Calculated properties

- YNi2B2C [I4/mmm]: PBEsol ρ_0 × λ (∥ c) 13.01 10⁻¹⁶ Ω m²
- In5PAs4 [R3m]: PBEsol formation energy per atom -0.19 eV/atom
- RuCo4Ni2 [Cm], +1.6% biaxial strain in the (010) plane, other dimensions held: PBEsol average nearest-neighbor distance 2.458 angstrom, min. Ru–1NN distance 2.483 angstrom, largest Ru–ligand distance in the first coordination shell 2.588 angstrom
- FePt2Ni9 [Cmmm], +4.5% biaxial strain in the (001) plane, other dimensions held: SevenNet-0 (machine-learned potential) energy relative to the unstrained structure 58.05 meV per atom, average in-plane stress (tensile positive) 15.63 GPa
- bridgmanite (MgSiO3) [Pnma]: LDA crystallographic density D_x 4.183 g cm⁻³, average nearest-neighbor distance 1.823 angstrom, unit-cell parameter a 4.903 angstrom, cell parameter along the b axis 6.855 angstrom, c-axis length 4.743 angstrom, minimum distance from Mg to any other atom 2.001 angstrom; vs observed: density 4.11 g/cm³ (orthorhombic perovskite, synthesized at high pressure), a = 4.778, b = 4.931, c = 6.901 Å (orthorhombic perovskite (Pbnm), single crystal, 300 K, (Pbnm setting, single-crystal x-ray diffraction, on the paper's own axes)
- stannite Cu2CoSiS4, +0.8% biaxial strain in the (001) plane: SevenNet-0 (machine-learned potential) energy relative to the unstrained structure 0.393 meV per atom, average in-plane stress (tensile positive) 0.453 GPa
- CuIn3 [Immm]: MACE-MPA-0 (machine-learned potential) volume per atom 23.2 A^3/atom
- ZrCl4 [P2/c], at 4 GPa: PET-MAD-S 1.6+D3(BJ) (machine-learned potential) volume per atom 23.2 A^3/atom; vs observed: ZrCl4 (P2/c) at ambient pressure: volume 27.82 Å³/atom (diffraction)
- MgPd6Au [P4/mmm]: PBEsol volume per atom 15.0 A^3/atom
- L21 MnCo2Ge: r2SCAN elastic constant C12 164.3 GPa, elastic constant C44 140.1 GPa, largest single-site spin moment (m_max) 3.252 μB, Poisson's ratio (Hill) 0.284, longitudinal sound speed in the polycrystalline material 6.321 km/s, polycrystalline shear wave velocity 3.471 km/s; vs observed: ordered moment 3.6 μB (L21, for Mn)
- 39R-SiC, +1.5% biaxial strain in the (0001) plane: PBEsol strain component in the direction normal to (0001) -0.307 %
- MgCrB3O7 [Cmme]: PBE+U formation energy per atom -2.70 eV/atom
- Cu2InGaO4 [P2/m], -3% uniaxial strain along [100]: B3LYP computed band-gap energy 2.59 eV
- ZrTe2I2, isolated sheet: PBEsol E_vac − E_CBM 4.34 eV
- Al2PAs [R3m], +0.5% biaxial strain in the (0001) plane: PBEsol strain component in the direction normal to (0001) -0.273 %
- WNbVSi6 [P2], -2.4% uniaxial strain along [001]: SevenNet-l3i5 (machine-learned potential) energy relative to the unstrained structure 4.932 meV per atom, σ (uniaxial, tension positive) -4.892 GPa
- TaSnTe4 [P2/m]: PBE+D3(BJ) average distance from the Sn site to its 6 nearest neighbors 3.007 angstrom
- Hf3ZrO8 [Amm2], -0.8% uniaxial strain along [010]: LDA (remark: doubtful: it includes the strain energy of another functional's geometry) energy relative to the unstrained structure -0.084 meV per atom
- SnSi6C7 [R3m], -3% uniaxial strain along [1-100]: PBEsol computed band-gap energy 0.15 eV
- Zn3GeSSe2Te [Pm]: PET-OMAD-S (machine-learned potential) (remark: without LO-TO splitting) highest phonon wavenumber at q = 0 (without LO–TO splitting) 308 cm⁻¹
- Pt3CoGe2Si2 [Pm]: PBE volume per atom 15.2 A^3/atom
- SnCO4 [C2/m]: SevenNet-0 (machine-learned potential) volume per atom 14.0 A^3/atom
- Li5VP2O9 [I4/mcm], -0.5% biaxial strain in the (100) plane: PBE c-axis length 7.844 angstrom, crystallographic density D_x 2.860 g cm⁻³, average nearest-neighbor distance 1.716 angstrom, min. P–1NN distance 1.546 angstrom, largest P–ligand distance in the first coordination shell 1.567 angstrom, strain component in the direction normal to (100) 0.309 %
- MnFe3 [P2/m], +3.38% shear strain between [001] and [010]: PET-OMat-S (machine-learned potential) energy relative to the unstrained structure 4.190 meV per atom, shear stress 3.556 GPa